DFT results

GeHfO4 [P63mc] was studied in revPBE, where its volume per atom equals 26.4 A^3/atom. Measurements on GeHfO4 (I41/a) find a volume of 10.34 Å³/atom (diffraction).
TiNbCN [R3m] was studied in PET-OMAD-S (machine-learned potential), where its volume per atom equals 10.2 A^3/atom.
Within PET-OMAD-S (machine-learned potential), Sn2GeC [#115] is found to have a volume per atom of 21.6 A^3/atom.
CuAu-type NaBi was studied in PET-OMAD-S (machine-learned potential), where its volume per atom equals 27.8 A^3/atom.
Ba3SnRu2O9 [#164] was studied in SevenNet-0 (machine-learned potential), where its volume per atom equals 13.9 A^3/atom.
BaSr2Ti3O9 [#164] was studied in MACE-MPA-0 (machine-learned potential), where its volume per atom equals 12.6 A^3/atom.
Within BLYP, cubic cadmium selenide [#216] is found to have a volume per atom of 30.7 A^3/atom. Experimentally, CdSe (P63mc) has a volume of 28.05 Å³/atom (diffraction).
Within DFT (LDA), Ga4B2Sb3P3 [#1] is found to have a volume per atom of 19.6 A^3/atom.
ordered Hf0.5Ti0.5O2 [#51] was studied in DFT-PBEsol, where its volume per atom equals 12.6 A^3/atom.
Within PET-OMAD-S (machine-learned potential), ordered Ga0.4Al0.6As0.4Sb0.4P0.2 [#8] is found to have a volume per atom of 24.5 A^3/atom.
Rb2CdICl3 [#71] was studied in DFT-PBE, where its volume per atom equals 38.5 A^3/atom.
Within DFT-PBEsol, BaSrNb2O6 [P4/mmm] is found to have a volume per atom of 13.3 A^3/atom.
CoCu4 [#12] was studied in DFT-PBEsol, where its volume per atom equals 11.1 A^3/atom.
FePd [R-3m] was studied in SevenNet-l3i5 (machine-learned potential), where its volume per atom equals 14.1 A^3/atom.
Within DFT-PBEsol, GaBP2 [#156] is found to have a volume per atom of 15.6 A^3/atom.
PdGa2Al2Ge [R3m] was studied in DFT-PBEsol, where its volume per atom equals 18.2 A^3/atom.
15R-ZnS [R3m] was studied in PET-OMAD-S+D3(BJ) (machine-learned potential), where its volume per atom equals 18.7 A^3/atom. In experiments on it, the volume is 19.85 Å³/atom (15-layer polytype, diffraction).
Within MACE-MPA-0 (machine-learned potential), HfGe3O8 [#10] is found to have a volume per atom of 10.4 A^3/atom.
ordered SrAl0.25In0.75Sn [#156] was studied in DFT-r2SCAN, where its volume per atom equals 30.9 A^3/atom.
GeSnO4 [P21/c] was studied in DFT-PBE, where its volume per atom equals 11.1 A^3/atom.
Within DFT-PBE, Sn2CdSeTe2 [#11] is found to have a volume per atom of 29.6 A^3/atom.
magnesium oxide [#225] was studied in PBE+D3, where its volume per atom equals 9.4 A^3/atom. Experiment gives it a volume of 9.33 Å³/atom (diffraction).
Within DFT-PBE, hexagonal Pd2Ge [#189] is found to have a volume per atom of 15.4 A^3/atom.
SnCdTe2 [#166] was studied in DFT (LDA), where its volume per atom equals 28.4 A^3/atom.
Within MACE-MPA-0 (machine-learned potential), RuNiCu [I4mm] is found to have a volume per atom of 12.3 A^3/atom.
Within DFT-PBEsol, Sr2HgBi2 [Ibam] is found to have a volume per atom of 34.7 A^3/atom.
Within PET-OMAD-S (machine-learned potential), GaH3 [Fd-3m] is found to have a volume per atom of 12.6 A^3/atom.
baddeleyite-type TiO2 [P21/c] was studied in DFT-PBE, where its volume per atom equals 10.0 A^3/atom. In the lab, TiO2 (P21/c) shows a volume of 8.68 Å³/atom (diffraction).
ordered Al0.25Ga0.75Te0.5Se0.25S0.25 [#156] was studied in PET-OMAD-S+D3(BJ) (machine-learned potential), where its volume per atom equals 24.9 A^3/atom.
MoAlB MAB phase was studied in DFT-PBEsol, where its volume per atom equals 11.5 A^3/atom. Experimentally, it has a volume of 11.61 Å³/atom (diffraction).
Within DFT-r2SCAN, Na3Cl2Br [#139] is found to have a volume per atom of 23.3 A^3/atom.
Ta2W2CN3 [#42] was studied in WC, where its volume per atom equals 10.5 A^3/atom.